Mg2Pb5S5Se2 (Cm)
functional: AM05
computed minimum direct band gap: 0.799 eV

sodium lanthanum titanate (NaLaTi2O6) (P4/mmm), uniaxial [110] strain of -0.8%
functional: HSEsol
computed minimum direct band gap: 3.623 eV

dolomite CaMgC2O6, uniaxial [11-20] strain of +0.8%
functional: GW (G0W0@r2SCAN)
computed minimum direct band gap: 9.345 eV

strontium metavanadate (SrV2O6) (P-31m)
functional: B3LYP
computed minimum direct band gap: 3.364 eV

arsenious sulfide (As2S3) (P2_1/m)
functional: LDA
computed minimum direct band gap: 0.862 eV
experimental value: As2S3 (phase not stated): smallest direct gap = 2.8 eV (single crystal, absorption)

Li2TaBiO6 (R3), +3% shear strain between [0001] and [11-20]
functional: HSE06
computed minimum direct band gap: 3.139 eV
median of the optical transition energies: 7.535 eV

Al2SSe2 (P-3m1)
functional: HSE12
computed minimum direct band gap: 2.393 eV

HgGaBr4 (P-1), +4.5% biaxial strain in the (001) plane
functional: HSE06+D3
computed minimum direct band gap: 3.518 eV
energy relative to the unstrained structure: 4.058 meV/atom
⟨σ∥⟩ (tension positive): 0.418 GPa

Tl2CuAuI6 (I4/mmm), constrained to the Cs2CuAuI6 lattice
functional: CAM-B3LYP
computed minimum direct band gap: 3.848 eV

In4Ga2AlAs7 (C2)
functional: HSE06
computed minimum direct band gap: 0.935 eV

C14H12O8S4 (P-1), -1% uniaxial strain along [001]
functional: DD-r2SCANH
computed minimum direct band gap: 2.789 eV

CaCd2P2 (P-3m1), (0001)-plane biaxial strain: -2%
functional: TPSS
computed minimum direct band gap: 0.972 eV
experimental value: unstrained CaCd2P2 (P-3m1): band gap = 1.58 eV (powder, photoluminescence)

InSbSSe2 (P3m1), +1% uniaxial strain along [11-20]
functional: HSE06+D3(BJ)
computed minimum direct band gap: 0.887 eV
reciprocal of the direction-averaged inverse hole effective mass: 0.511 mₑ
median of the optical transition energies: 3.688 eV

BST 50/50 (BaSrTi2O6) (Pmm2)
functional: HSE06
computed minimum direct band gap: 3.884 eV
experimental value: BaSrTi2O6 (alloy, Pm-3m): smallest direct gap = 3.96 eV (film, optical transmittance)

BaAg4Se3 (Cmcm)
functional: HSE06
computed minimum direct band gap: 0.838 eV

tin(IV) oxide (SnO2) (P4_2/mnm), constrained to the TiO2 lattice
functional: B3LYP
computed minimum direct band gap: 4.994 eV
experimental value: SnO2 (P42/mnm): band gap = 3.6 eV (n-type)

ZnCdGe2P2As2 (C2)
functional: PBEsol
computed minimum direct band gap: 0.451 eV

anatase-type ZrO2 (I41/amd)
functional: HSE06
computed minimum direct band gap: 5.811 eV
experimental value: ZrO2 (monoclinic, P21/c): smallest direct gap = 5.3 eV (electron energy loss spectroscopy)

NaF5 (I41/amd)
functional: evGW0@PBEsol
computed minimum direct band gap: 2.191 eV
median of the optical transition energies: 2.553 eV

Tl2SiS3 (C2/m), constrained to the Cs2SiS3 lattice
functional: HSE12s
computed minimum direct band gap: 3.318 eV
experimental value: unstrained Tl2SiS3 (P-1): band gap = 2.6 eV

GaAl4P2As3 (I-4m2)
functional: HSE06
computed minimum direct band gap: 2.304 eV
Voigt–Reuss–Hill shear modulus: 48.26 GPa
Young's modulus (Voigt–Reuss–Hill average): 120.4 GPa
C11: 151.5 GPa
C12: 27.06 GPa
C13: 57.75 GPa

ZrSeTe (I2_12_12_1), under uniaxial strain of +1% in the [010] direction, other dimensions fixed
functional: M06-2X
computed minimum direct band gap: 4.206 eV
median of the optical transition energies: 6.889 eV

RbLiWO4 (P6_3)
functional: GW (G0W0@HSE06)
computed minimum direct band gap: 7.339 eV

Al2WO6 (P-31m)
functional: PBEsol0
computed minimum direct band gap: 5.047 eV

ordered Na0.8Li0.2I (R-3m)
functional: HSE06
computed minimum direct band gap: 4.702 eV

MgZn5Se2Te4 (P3m1)
functional: M06-SX
computed minimum direct band gap: 1.756 eV

Na3InCl6 (R-3)
functional: HSE06
computed minimum direct band gap: 5.238 eV

HfO3 (Cmcm)
functional: r2SCAN+D3(BJ)
computed minimum direct band gap: 3.838 eV

BaPbMo2O8 (I-4)
functional: DD-RSH-CAM
computed minimum direct band gap: 6.002 eV

Cu2MgCl4 (Aem2), at 1 GPa
functional: GFN1-xTB (tight binding)
computed minimum direct band gap: 1.353 eV

K2TeBrCl5 (I4mm), -2.4% uniaxial strain along [100]
functional: B3PW91
computed minimum direct band gap: 3.707 eV

ordered GaTe0.25S0.75 (Pm)
functional: OFR2
computed minimum direct band gap: 1.274 eV